GGA-PBEsol run on MnP-type cobalt monophosphide finished: a = 5.003 Å, unit cell dimension b = 3.231 Å, cell parameter along the c axis = 5.471 Å; vs measured: a = 5.076, b = 3.281, c = 5.599 Å (diffraction, on the paper's own axes)
BLYP run on TaFe2 (P63/mmc) finished: formation energy from the elements = -0.18 eV per atom; vs measured: formation enthalpy -13.8 kcal/mol (298 K)
GGA-PBEsol run on alpha-LFP, on the r2SCAN+U structure (remark: on the structure from r²SCAN+U, of the electrons alone, at long wavelengths) finished: optical index n = 2.07, refractive index anisotropy (Δn) = 0.187; vs measured: refractive index 1.694 (triphylite, at 589 nm, least principal value), size of the birefringence 0.008 (triphylite)
HSE run on BaPd(IO3)4 (P1) finished: a = 5.960 Å, unit cell dimension b = 7.447 Å, cell parameter along the c axis = 8.149 Å, angle between the b and c axes = 105.20 °, ∠(a, c) = 95.15 °, angle between the a and b axes = 112.59 °